{"compound": "In2Al3P4Sb", "space_group": "Cm", "system": "(010) surface, 4.1 Å film", "method": "PET-OMat-S (machine-learned potential)", "surface formation energy [J/m2]": 0.50}
{"compound": "Ge2Te3", "space_group": "P-31m", "system": "sheet, 4 layers", "method": "DFT (LDA)", "computed bandgap energy [eV]": 0.00}
{"compound": "PtPdAgGa", "space_group": "P4mm, No. 99", "system": "point defect Pt_Pd⁰, 32-atom supercell, referenced to the pure elements", "method": "MS-PBEl", "remark": "doubtful: it includes the strain energy of another functional's geometry", "formation enthalpy [eV]": 0.12}
{"compound": "MgPd4In3", "space_group": "I4/mmm, No. 139", "system": "point defect Al_Mg, 1 out of 4", "method": "DFT-r2SCAN", "lattice constant a [Å]": 4.559, "lattice constant c [Å]": 13.05, "average of the 8 shortest interatomic distances from the doping site [Å]": 2.689, "lattice volume change on a per-atom basis [%]": -0.437}
{"compound": "(110) YZr2Ga surface", "space_group": "Cmcm, No. 63", "system": "slab thickness = 8.3 Å", "method": "DFT-r2SCAN", "average nearest-neighbor distance [Å]": 2.840, "distance between the top and bottom atomic planes of the slab [Å]": 7.658, "shortest interatomic contact [Å]": 2.696}
{"compound": "beta1-Cu3Al", "space_group": "Fm-3m, No. 225", "system": "point defect Zn_Cu (next to 8 Cu), Zn doping level: 8.33%", "method": "DFT-HSE06", "remark": "doubtful", "density of states within about 0.4 eV of the Fermi energy [states/eV per atom]": 0.264}
{"compound": "(010) IrIn3 surface", "space_group": "Pnma, No. 62", "system": "slab thickness = 12.5 Å", "experiment": "bulk IrIn3 (P42/mnm): band gap = 0 eV (metallic, no gap)", "method": "DFT-r2SCAN", "computed bandgap energy [eV]": 0.00}
{"compound": "(110) RuRhAl2 surface", "space_group": "Fm-3m, No. 225", "system": "slab thickness = 8.4 Å", "method": "MVS", "work function [eV]": 4.70}
{"compound": "CaGe3S4", "space_group": "Pm, No. 6", "method": "RS-DDH", "computed width of the largest electronic gap close to EF [eV]": 0.998, "computed occupied-unoccupied gap [eV]": 0.998}
{"compound": "Ta4W3Mo4", "space_group": "C2/m, No. 12", "system": "point defect Vac_W⁰ (next to 4 Mo, 2 Ta and 2 W), 44-atom supercell", "method": "DFT-PBEsol", "density of states within about 0.4 eV of the Fermi energy [states/eV per atom]": 0.630}
{"compound": "MgZr3Rh4", "space_group": "R-3m, No. 166", "system": "point defect Vac_Mg⁰, 32-atom supercell", "method": "r2SCAN+SOC", "density of states within about 0.4 eV of the Fermi energy [states/eV per atom]": 0.670}
{"compound": "ZrMnPt2", "space_group": "I-4m2", "system": "(100) surface, 7.8 Å film", "method": "DFT-PBEsol", "surface formation energy [J/m2]": 2.42}
{"compound": "MgHfPt2Sb2", "space_group": "Fdd2, No. 43", "system": "point defect Hf_Pt⁰, 24-atom supercell, referenced to the pure elements", "method": "r2SCAN+rVV10", "formation enthalpy [eV]": 4.76}
{"compound": "ordered Hg0.5Zn0.5S", "system": "(110)-oriented film, around 8 Å in thickness, indices relative to the ordered structure's axes, outermost S exchanged for Se", "method": "DFT-PBEsol", "average nearest-neighbor distance [Å]": 2.343, "vertical height h between the lowest and highest atoms [Å]": 6.939, "nearest-neighbour separation between a substitutional atom and the host film [Å]": 2.378}
{"compound": "(001) Cs2MnSnTe4 surface", "space_group": "Fddd, No. 70", "system": "slab thickness = 12.7 Å", "method": "DFT-r2SCAN", "magnetic moment [Bohr magnetons per atom]": 0.62}
{"compound": "Ta3Mo4Cr", "space_group": "P4/mmm, No. 123", "system": "point defect Fe_Cr, 1 out of 4", "method": "r2SCAN+rVV10", "substitutional energy [eV]": 0.25}
{"compound": "Si5C3", "space_group": "P3m1, No. 156", "system": "point defect Vac_C⁰ (site 2 of 3), 32-atom supercell", "method": "optB88-vdW", "density of states within about 0.4 eV of the Fermi energy [states/eV per atom]": 0.097}
{"compound": "(11-20) CaAuSb surface", "space_group": "P63mc, No. 186", "system": "slab thickness = 9.3 Å", "method": "DFT-PBEsol", "surface formation energy [J/m2]": 0.83}
{"compound": "MgMnTe2", "space_group": "P-4m2", "method": "DFT-HSE06", "remark": "not the ground state", "computed bandgap energy [eV]": 2.21}
{"compound": "HfZrCoSi2", "space_group": "C2/m, No. 12", "method": "DFT-PBEsol", "density of states within about 0.2 eV of the Fermi energy [states/eV per atom]": 0.672, "Voigt–Reuss–Hill shear modulus [GPa]": 103.9, "Young's modulus E in the Hill approximation [GPa]": 260.1, "VRH Poisson's ratio": 0.252, "polycrystalline longitudinal sound velocity [km/s]": 6.142, "vt (polycrystal) [km/s]": 3.538}
{"compound": "(100) Cs2SnBrI3 surface", "space_group": "Immm, No. 71", "system": "slab thickness = 5.8 Å", "method": "DFT-r2SCAN", "ionisation energy [eV]": 4.79}
{"compound": "ZrRhAs", "space_group": "F-43m", "system": "(110) surface, 4.3 Å film", "method": "PBEsol+DMFT", "largest persistent d-electron local moment in the paramagnet [Bohr magnetons]": 0.024, "largest equal-time local magnetic moment of any d shell [Bohr magnetons]": 1.199}
{"compound": "InGaAlSb3", "space_group": "P3m1, No. 156", "system": "point defect Si_Al (site 2 of 2), Si doping level: 12.5%", "method": "DFT-r2SCAN", "remark": "doubtful: the k-mesh, or the interpolation on it, may be too coarse", "average of the 4 shortest interatomic distances from the doping site [Å]": 2.674}
{"compound": "(100) Cd2HgTe3 surface", "space_group": "Pmn21, No. 31", "system": "slab thickness = 9.2 Å", "method": "mBEEF", "remark": "doubtful: it includes the strain energy of another functional's geometry", "surface formation energy [J/m2]": 0.18}